Simulation summary

DFT-r2SCAN run on Li2Zn2W3O12 (space group No. 1) finished: volume per atom = 14.4 Å3/atom
DFT-r2SCAN run on HfCrC (space group No. 129) finished: volume per atom = 13.0 Å3/atom
DFT (LDA) run on KAgO2 (space group No. 63) finished: volume per atom = 17.2 Å3/atom
DFT-r2SCAN run on Zr9Ti (space group Amm2) finished: volume per atom = 22.9 Å3/atom
DFT-r2SCAN run on GdMgAg2 (space group No. 225) finished: volume per atom = 21.6 Å3/atom
r2SCAN+rVV10 run on B14Se5 (space group No. 1) finished: volume per atom = 11.9 Å3/atom
r2SCAN+rVV10 run on CsBiS2 (space group P21/m) finished: volume per atom = 30.6 Å3/atom
DFT-r2SCAN run on ThBC (space group No. 141) finished: volume per atom = 14.7 Å3/atom
DFT-r2SCAN run on TlAgHgTeSe (space group No. 62) finished: volume per atom = 29.5 Å3/atom
r2SCAN+rVV10 run on Rb2LiAgCl6 (space group No. 139) finished: volume per atom = 25.5 Å3/atom
r2SCAN+U run on NaFeO2 (space group C2/c) finished: volume per atom = 14.0 Å3/atom [experiment: NaFeO2 (Pna21): volume 13.60 Å³/atom (diffraction)]
DFT-PBE run on CaPSe3 (space group P21/c) finished: volume per atom = 25.7 Å3/atom [experiment: volume 24.90 Å³/atom (diffraction)]
r2SCAN+U run on chromium(III) vanadate (space group No. 9) finished: volume per atom = 10.0 Å3/atom [experiment: CrVO4 (Cmcm): volume 11.38 Å³/atom (diffraction)]
DFT-r2SCAN run on Y3Pt3As2 (space group No. 189) finished: volume per atom = 20.2 Å3/atom
DFT-r2SCAN run on potassium magnesium orthovanadate (space group No. 148) finished: volume per atom = 15.2 Å3/atom
DFT-r2SCAN run on SrBeSiO4 (space group I-4) finished: volume per atom = 12.5 Å3/atom